First-principles data

compound, symmetry, case, observed, theory, remark, result
MnSe3Sn, "R3, no. 146", uniaxial strain ∥ [0001]: -1%, -, MACE-MPA-0 (machine-learned potential), -, atomic volume 25 A^3/atom
Ta3AlC, Pm-3m, -, -, DFT (PBEsol), -, lowest zone-centre optic mode frequency (negative when imaginary) 132.7 cm⁻¹
CoMoSi2Zr, "I-4m2, no. 119", "+1% equibiaxial strain in (001), other strain components zero", -, MACE-MPA-0 (machine-learned potential), -, E_strain 3.381 meV atom⁻¹; average in-plane stress (σ_xx + σ_yy)/2 (tensile > 0) 3.470 GPa
OSb2Se2, "P4/nmm, no. 129", -, -, PBE+D3(BJ), -, unit-cell parameter a 3.939 angstrom; c-axis length 14.04 angstrom; crystal density 6.361 g/cm³; nearest-neighbor distance averaged over all atoms 2.512 angstrom
In8S2Se3Te3, "P3m1, no. 156", uniaxial strain ∥ [1-100]: +1.2%, -, PBE+D3(BJ), -, unit-cell parameter a 4.144 angstrom; c-axis length 33.60 angstrom; crystal density 5.365 g/cm³; nearest-neighbor distance averaged over all atoms 2.706 angstrom; shortest center-to-vertex distance in the S coordination polyhedron 2.593 angstrom; maximum first-shell S–neighbour separation r_max 2.605 angstrom
Hf4ZrO10, C2/m, -, -, SevenNet-l3i5 (machine-learned potential), -, lowest zone-centre optic mode frequency (negative when imaginary) 80.70 cm⁻¹
BrCl2La, "Pm, no. 6", uniaxial strain ∥ [100]: -1.5%, -, SevenNet-0 (machine-learned potential), -, E_strain 0.539 meV atom⁻¹; uniaxial stress (tension positive) -0.398 GPa
AgF6MnNa2, "Fm-3m, no. 225", -, -, DFT (PBEsol), -, density of states within about 0.2 eV of the Fermi energy 0.183 states/eV per atom; degree of spin polarisation around E_F 100 %; maximum site-projected spin moment 3.766 μ_B
IrO2, P42/mnm, -, -, MACE-MPA-0 (machine-learned potential), -, total energy with respect to the Pa-3 structure -82.02 meV atom⁻¹
AsCaCdI, "Pmm2, no. 25", -, -, DFT (PBEsol), -, average electron effective mass 0.22 m₀
BaHf2O6Sr, "P4/mmm, no. 123", -0.8% (110) biaxial strain, -, DFT (PBE), -, E_strain 2.054 meV atom⁻¹; average in-plane stress (σ_xx + σ_yy)/2 (tensile > 0) -2.676 GPa
MnNbP, "Pnma, no. 62", -, "ordered moment 1.2 μB (orthorhombic Pnma, for Mn, earlier magnetic structure determination)", DFT (PBEsol), -, density of states within about 0.4 eV of the Fermi energy 0.814 states/eV per atom; degree of spin polarisation around E_F -40.00 %; maximum site-projected spin moment 1.154 μ_B
CHfN2Ti2, "Immm, no. 71", -, -, PET-OMat-S (machine-learned potential), -, atomic volume 11 A^3/atom
Al3AsP2, "I-4m2, no. 119", -, -, GFN1-xTB (tight binding), -, lowest zone-centre optic mode frequency (negative when imaginary) 82.01 cm⁻¹
TlAlSSe, R3m, "+2.25% biaxial strain in the (0001) plane, other dimensions held", -, PET-OMat-S (machine-learned potential), -, E_strain 8.354 meV atom⁻¹; average in-plane stress (σ_xx + σ_yy)/2 (tensile > 0) 2.540 GPa
In2MnFeO6, R3, -, -, revPBE, not the ground state, density of states within about 0.2 eV of the Fermi energy 0.622 states/eV per atom; degree of spin polarisation around E_F -70.53 %; maximum site-projected spin moment 3.636 μ_B